We ran SevenNet-0 (machine-learned potential) on Pb5CdS6 (C2/m) and found that its frequency of the lowest Γ-point optical mode (negative values denote imaginary frequencies) is 11.26 cm^-1. We ran PBE on Sc3Ga2AlN6 (P3m1) (+3% biaxial strain in the (0001) plane, other dimensions held) and found that its strain-induced change in total energy is 23.74 meV atom⁻¹ and its average in-plane stress (tensile positive) is 9.333 GPa. When LiBiCr4O8 (I-4m2) (under uniaxial strain of +3.6% in the [100] direction) is calculated with SevenNet-l3i5 (machine-learned potential), the atomic volume is 11.9 Å³/atom. We ran vdW-DF-cx on NbMoAl10 (P312) (remark: doubtful) and found that its mean density of states in a window of roughly ±0.4 eV centred on EF is 0.325 states/eV per atom. When Ag3Fe2TaO6 (C2/m) is calculated with PBE+U, the maximum local spin moment is 3.720 μB. We ran LDA on CdZn3S2Te2 (P-4m2) (+1.6% (001) biaxial strain) and found that its atomic volume is 24.6 Å³/atom. We ran PET-OMat-S (machine-learned potential) on YHf2Ta (Pmm2) (remark: without LO-TO splitting) and found that its ω_max(Γ) is 137 cm^-1. We ran LAK on fcc Ir (Fm-3m) (+1.5% biaxial strain in the (111) plane) and found that its mean density of states in a window of roughly ±0.2 eV centred on EF is 0.935 states/eV per atom, its ⟨vF⟩ is 7.737 10⁵ m/s, its strain-induced change in total energy is 13.71 meV atom⁻¹ and its average in-plane stress (tensile positive) is 9.810 GPa. We ran PET-OMat-S (machine-learned potential) on FeCoPdNi (Pmmm) (remark: without LO-TO splitting) and found that its ω_max(Γ) is 255 cm^-1. When VSe2 (Imma) is calculated with PBEsol, the mean density of states in a window of roughly ±0.2 eV centred on EF is 0.390 states/eV per atom, the spin polarisation near the Fermi level is 93.65 % and the maximum local spin moment is 1.035 μB. When zinc-blende InP (F-43m) is calculated with PBE+D3(BJ), the atomic volume is 26.0 Å³/atom. Experiment gives InP (F-43m) a volume of 25.03 Å³/atom (diffraction). When ScGaB2N4 (P-42m) (+1.6% uniaxial strain along [110]) is calculated with PBEsol, the atomic volume is 9.0 Å³/atom. When NiPt (R-3m) is calculated with PBE, the mass density is 15.53 g/cm³, the mean distance to the closest neighbouring atom is 2.641 Å, the lattice parameter a is 2.715 Å, the lattice constant c is 12.75 Å and the closest interatomic contact involving platinum is 2.641 Å. When ScAl3O6 (R-3) is calculated with MACE-MPA-0+D3(BJ) (machine-learned potential), the atomic volume is 10.2 Å³/atom. We ran PET-OMAD-S (machine-learned potential) on Zn5S4Te (I-4m2) (+1% biaxial strain in the (001) plane) and found that its strain-induced change in total energy is 1.077 meV atom⁻¹ and its average in-plane stress (tensile positive) is 0.818 GPa. When IrRhCo2 (P2/m) is calculated with WC (remark: doubtful), the ⟨vF⟩ is 2.343 10⁵ m/s.